Computed values

When LiMnBiO (space group Pmma) is calculated with GGA-PBEsol, the magnetic moment is 0.00 μB/atom.
Experiment gives unstrained CeSi (orthorhombic FeB-type, Pnma) a saturation moment per atom of 0.875 μB (single crystal). When CeSi (space group Pnma) (+1.6% uniaxial strain along [010], other dimensions held) is calculated with GGA-PBEsol, the magnetic moment is 0.28 μB/atom.
When Ba₂RuSe₆Sr (space group R-3) is calculated with TM, the magnetic moment is 0.25 μB/atom.
When Al₂C₃Mn₅ (space group R-3m) is calculated with GGA-PBEsol, the magnetic moment is 0.80 μB/atom.
When CoIr₂Pd₂ (space group I4/mmm) is calculated with optPBE-vdW, the magnetic moment is 0.19 μB/atom.
We ran BEEF-vdW on Se₃Te₅Ti₃V (space group P3m1) and found that its magnetic moment is 0.08 μB/atom.
We ran AM05 on Ta5WCo4 (space group P4/mmm) (on the lattice of Ta5WMo4) and found that its magnetic moment is 0.66 μB/atom.
When Mg₂Ni₉Sc (space group R-3m) (-1% (0001) biaxial strain) is calculated with GGA-PBEsol, the magnetic moment is 0.06 μB/atom.